Simulation summary

DFT (PBE) predicts that Al₂HfO₆Sr (#123) (pressure: 5 GPa) has a calculated bandgap of 2.24 eV.
DFT (PBEsol) gives half-Heusler CuMgSb (-1.5% equibiaxial strain in (001)) a calculated bandgap of 0.00 eV.
r2SCAN meta-GGA gives a 2D slab of PbSe a calculated bandgap of 2.37 eV.
DFT (PBE) gives LaScO3 (C2/m) a calculated bandgap of 3.73 eV. Experimentally, LaScO3 (Pnma) has a band gap of 6.0 eV (onset of optical conductivity).
GLLB-SC gives AsIn₂P (#31) (applied [010]–[001] shear of +2.25%) a calculated bandgap of 0.60 eV.
B3LYP gives B1 FRb a calculated bandgap of 7.68 eV. Experimentally, FRb (Fm-3m) has a band gap of 10.3 eV.
DFT (PBEsol) gives Ba₃O₇Sn₂ (#139) a calculated bandgap of 1.90 eV.
PBEsol+D3(BJ) predicts that GaAlO3 (Cm) (at 6 GPa) has a calculated bandgap of 3.39 eV. When GaAlO3 (alloy, R-3c) is measured, the band gap is 6.45 eV (film, XPS energy-loss onset).